hexagonal ordered Hf$_{0.375}$Zr$_{0.625}$N (P$\bar{6}$m2), ordered, space group P$\bar{6}$m2, 12% unlike pairs by optB88-vdW (remark: doubtful: it includes the strain energy of another functional's geometry) -> energy relative to the P-6m2 order with 38% unlike pairs 1.465 meV/atom
monoclinic La$_4$PdCoO$_8$ (C2/m) by r²SCAN -> theoretical band gap 0.00 eV
vanadium(III) oxide bromide (VOBr), free-standing 2D crystal, under an in-plane biaxial strain of +0.75% by HSE06 -> net moment 0.67 μB per atom
orthorhombic aluminium antimonide (AlSb) (Pmmn), +1.6% biaxial strain parallel to (100) by r²SCAN (remark: doubtful: differences from other cells or methods may come from unequal k-meshes, smearings or other settings; without LO-TO splitting) -> top optical phonon 171 cm⁻¹ [lab value: unstrained AlSb (F-43m): highest zone-centre phonon 319 cm⁻¹ (infrared reststrahlen reflectivity)]
Sn2GeSi7 (R3m), -3% biaxial strain in the (0001) plane by GFN1-xTB (tight binding) -> energy relative to the unstrained cell 15.68 meV/atom, mean in-plane stress, positive in tension -3.558 GPa
AlBN2 (P-3m1) by PBE+D3(BJ) -> hole mass (harmonic mean over directions) 2.491 m_e
tin(II) oxide (SnO), free-standing 2D crystal, under an in-plane biaxial strain of +1.6% by PBE -> ionization potential 5.42 eV
tetragonal cadmium monoxide (CdO) (P4$_2$/mnm) by PET-OMat-S (machine-learned potential) -> volume 17.9 Å³ per atom [lab value: CdO (Fm-3m): volume 12.94 Å³/atom (diffraction)]
orthorhombic TiW$_2$TaSi$_4$ (Pmm2) by LDA -> theoretical band gap 0.00 eV
tetragonal strontium tin oxide (I4/mcm), +3% biaxial (100) strain at constant perpendicular cell length by rigid-ion Morse (force field) -> energy relative to the unstrained cell 25.28 meV/atom, mean in-plane stress, positive in tension 9.344 GPa
In2GaAlAs4 (Pm), +1.5% biaxial strain in the (100) plane by SevenNet-l3i5 (machine-learned potential) -> energy relative to the unstrained cell 3.640 meV/atom, mean in-plane stress, positive in tension 1.427 GPa
TaVC (P-3m1) by SCAN -> volume 12.2 Å³ per atom
tetragonal Nb$_3$SnS$_8$ (P$\bar{4}$m2) by PBE (remark: doubtful) -> density of states within about 0.4 eV of the Fermi level 0.704 states/eV per atom
rhombohedral PtCu$_6$ (R$\bar{3}$m) by r²SCAN -> volume 12.3 Å³ per atom
hexagonal NiCu (P$\bar{6}$m2) by PBEsol -> volume 10.8 Å³ per atom
TaV2ReS8 (No. 10) by rev-vdW-DF2 -> density of states within about 0.4 eV of the Fermi level 0.572 states/eV per atom